Calculated properties

- HfZrO4 (C2): DFT-PBEsol calculated electronic band gap 4.25 eV
- ordered Mg0.25Zn0.75O (Amm2): GW (G0W0 from PBE) calculated electronic band gap 2.79 eV; vs experiment: Mg0.25Zn0.75O (alloy, wurtzite, P63mc): band gap = 3.8 eV (film, 300 K, optical absorption)
- Si2N2O (Cmc2_1), +2% axial strain in the [100] direction: r2SCAN+rVV10 calculated electronic band gap 5.34 eV
- VTaO4 (P-4m2): AM05 calculated electronic band gap 0.00 eV
- Ce3InO (Pm-3m): HSEsol calculated electronic band gap 0.00 eV
- CaSeS (Cc): DFT (LDA) calculated electronic band gap 0.68 eV
- BaFe2S3 (Cmcm), +1.5% uniaxial strain along [100]: DFT-PBE (remark: doubtful) calculated electronic band gap 0.00 eV; vs experiment: unstrained BaFe2S3 (Cmcm): band gap = 0.16 eV (Arrhenius fit of resistivity)
- Li6PAs (P-6m2), +1.5% biaxial strain in the (10-10) plane: HSE06@PBE calculated electronic band gap 1.26 eV